magnesium tin nitride in R-3m, #166
functional: HSE06 hybrid DFT
calculated band gap: 3.15 eV
measured: MgSnN2 (alloy, Fm-3m): band gap 2.3 eV

Zr3Sn7O20 in P2/c
functional: HSE06 hybrid DFT
calculated band gap: 4.13 eV

Cd3SrB8O16 in P6_3, #173
functional: HSE06 hybrid DFT
calculated band gap: 5.52 eV

Be4TeS3 in Pmn2_1, #31
functional: HSE06 hybrid DFT
calculated band gap: 3.84 eV

potassium lithium silicide K29Li3Si32 in R-3, #148
functional: HSE06 hybrid DFT
calculated band gap: 2.33 eV

GaAl(NH3)Se3 in P21
functional: HSE06 hybrid DFT
calculated band gap: 1.91 eV

magnesium zinc selenide MgZnSe2 in Pna2_1, #33
functional: HSE06 hybrid DFT
calculated band gap: 3.13 eV

GaCuGdGe24Si32P5 in P1, #1
functional: r2SCAN meta-GGA
calculated band gap: 0.29 eV

intermetallic Cs2PdBi2 in Cmce, #64
functional: optB86b-vdW
calculated band gap: 0.00 eV

calcium lutetium yttrium oxide CaLuYO4 in Pnma, #62
functional: HSE06 hybrid DFT
calculated band gap: 5.07 eV

sodium indium telluride NaInTe2 in I4/mcm, #140
functional: HSE06 hybrid DFT
calculated band gap: 1.41 eV

VIn5Hg2K8Te16 in P-42m, #111
functional: r²SCAN+rVV10
calculated band gap: 0.55 eV

LaYO4 in Cm, #8
functional: HSE06 hybrid DFT
calculated band gap: 5.52 eV

cobalt nickel gallium antimonide Co2Ni5Ga4Sb4 in R-3m, #166
functional: r²SCAN+rVV10
calculated band gap: 0.00 eV

LaAs2P3 in P2_1/m, #11
functional: HSE06 hybrid DFT
calculated band gap: 0.09 eV

calcium magnesium chloride CaMgCl4 in I4_1/a, #88
functional: HSE06 hybrid DFT
calculated band gap: 6.73 eV

Zn2As2O7 in C2/c
functional: G0W0 with spin-orbit coupling
calculated band gap: 5.08 eV

chalcopyrite cadmium silicon arsenide
functional: DD-RSH-CAM with spin-orbit coupling
calculated band gap: 1.46 eV
measured: band gap 1.55 eV (chalcopyrite, at Γ)

LuAsO4 in I41/a
functional: HSE06 hybrid DFT
calculated band gap: 5.82 eV

lead pyroarsenate in C2, #5
functional: r2SCAN meta-GGA
calculated band gap: 2.78 eV

intermetallic NiCuZn2 in Pmmn, #59
functional: r2SCAN meta-GGA
calculated band gap: 0.00 eV

SnGaInZnAs2P2 in P1, #1
functional: r²SCAN+rVV10
calculated band gap: 0.89 eV

barium titanium tin sulfide Ba3TiSnS7 in P6_3, #173
functional: HSE06 hybrid DFT
calculated band gap: 1.35 eV

Ga2Mg2Te2S3 in P-3m1, #164
functional: HSE06 hybrid DFT
calculated band gap: 2.05 eV